{"formula": "FeHfBC", "sg": "P4/nmm, tetragonal", "xc": "PET-OMat-S (machine-learned potential)", "remark": "not the ground state", "volume [A^3/atom]": 10.6}
{"formula": "alpha-CdP₂", "xc": "hybrid DFT (HSE06)", "volume [A^3/atom]": 23.4, "experiment": "volume = 23.07 Å³/atom (diffraction)"}
{"formula": "chalcopyrite AgGaSe2", "sg": "I-42d", "xc": "DFT (r2SCAN)", "volume [A^3/atom]": 24.9, "experiment": "volume = 24.26 Å³/atom (diffraction)"}
{"formula": "Rh8Cu", "sg": "I4/mmm", "xc": "HSE12", "volume [A^3/atom]": 13.4}